Simulation summary

rVV10 predicts that Zr2Al3 (Fdd2) (-1% biaxial strain in the (001) plane) has a theoretical bandgap energy of 0.0 eV.
rVV10 predicts that C7H5I2NO2 (P-1, #2) (remark: doubtful) has a directional harmonic mean hole mass ⟨1/mh*⟩⁻¹ of 1.995 m0.
rev-vdW-DF2 predicts that the titanium niobium sulfide TiNb3S8 (P-3m1, #164) has a volume per atom of 19 A^3/atom.
Measurements on unstrained Cu2ZnGeS4 (Pmn21) find a smallest direct gap of 2.38 eV (300 K, electrolyte electroreflectance). hybrid DFT (HSE06) predicts that Cu2ZnGeS4 (Ama2, #40) (-3% biaxial strain in the (001) plane) (remark: doubtful: the cell may not be fully relaxed) has a theoretical lowest direct bandgap of 1.543 eV, a median optical transition energy E_med of 6.807 eV, an E_strain of 11.99 meV atom⁻¹ and an average in-plane normal stress (+ tensile, − compressive) of -3.796 GPa.
rVV10 predicts that Zr2Re2STe7 (P3m1) has a volume per atom of 28 A^3/atom.
r²SCAN+D3(BJ) gives C7H5NO5 (P-1, #2) (+1.6% biaxial strain in the (100) plane) a directional harmonic mean hole mass ⟨1/mh*⟩⁻¹ of 2.721 m0.
MACE-MPA-0 (machine-learned potential) gives ordered Mg0.25Zn0.75Se0.25S0.25Te0.5 (Cm, #8) (remark: without LO-TO splitting) a highest Γ-point phonon frequency of 298 cm⁻¹.
BEEF-vdW gives ordered Y2HfAs2.5P0.5 (Cm, #8) (-1.2% uniaxial strain along [010]) a DOS within ~0.4 eV of EF of 0.289 states/eV per atom.
MACE-MPA-0 (machine-learned potential) predicts that Ba4CaO5 (I4/m) has a formation energy of -2.6 eV per atom.
DFT (r2SCAN) gives ordered Ba0.5Sr0.5F (R-3m, #166) a theoretical bandgap energy of 0.0 eV.
MN12-SX gives the francium palladium fluoride Fr2PdF6 (Fm-3m, #225) a theoretical lowest direct bandgap of 5.609 eV and a median optical transition energy E_med of 14.93 eV.
revPBE0 gives Yb2CN2O2 (P-3m1, #164) (remark: 4f levels left out) a theoretical bandgap energy of 6.2 eV.
DFT (LDA) gives the strontium palladium manganese germanide SrPdMnGe2 (I-4m2, #119) a theoretical bandgap energy of 0.0 eV.
PET-MAD-S 1.6 (machine-learned potential) gives the lanthanum gold selenide LaAuSe (P4/nmm, #129) a formation energy of -1.3 eV per atom.
DFT (LDA) predicts that CoNi2Ge (P4/mmm) has a bulk modulus B of 243 GPa.
DFT (r2SCAN) gives intermetallic NiPtCo6 (P4/nmm, #129) (on the lattice of NiPtCu6) a DOS within ~0.4 eV of EF of 0.869 states/eV per atom, a spin polarization P close to the Fermi level of -68.89 % and a maximum local spin moment of 2.098 μ_B.
hybrid DFT (HSE06) gives In4Al2P3Sb2As (R3, #146) a theoretical lowest direct bandgap of 0.518 eV.
DFT (PBEsol) predicts that the cobalt platinum iridium silicide CoPtIr2Si5 (P3m1, #156) has a volume per atom of 15 A^3/atom.
DFT (r2SCAN) gives intermetallic Ti2Co5NiAl4 (I4/mmm, #139) (+0.5% uniaxial strain along [001]) an a of 4.109 Å, a c-axis lattice parameter of 16.98 Å, a ρ of 6.456 g/cm^3, an average nearest-neighbor distance of 2.484 Å, a d_min(Ti–first shell) of 2.485 Å and a longest center-to-vertex distance in the Ti coordination polyhedron of 2.506 Å.
r²SCAN+D3(BJ) gives C28H26Ge2 (P-1, #2) a formation energy of 0.0 eV per atom.
PBEsol+D3(BJ) predicts that InAlPBi (P3m1, #156) has a formation energy of 0.1 eV per atom.
DFT (PBEsol) gives the silver copper gallium sulfide AgCu2GaS4 (Pmn21, #31) a DOS within ~0.4 eV of EF of 0.633 states/eV per atom.
DFT (PBEsol) gives intermetallic BaLa2Ir (R-3m, #166) (+1% biaxial strain in the (0001) plane, other dimensions held) a DOS within ~0.2 eV of EF of 0.906 states/eV per atom, a mean magnitude of the group velocity on the Fermi surface of 2.949 10⁵ m/s, an E_strain of 1.705 meV atom⁻¹ and an average in-plane normal stress (+ tensile, − compressive) of 0.662 GPa.
DFT (r2SCAN) predicts that ordered K2Na0.5Li0.5BP2 (Cm, #8) (at 2 GPa) has a theoretical lowest direct bandgap of 2.318 eV.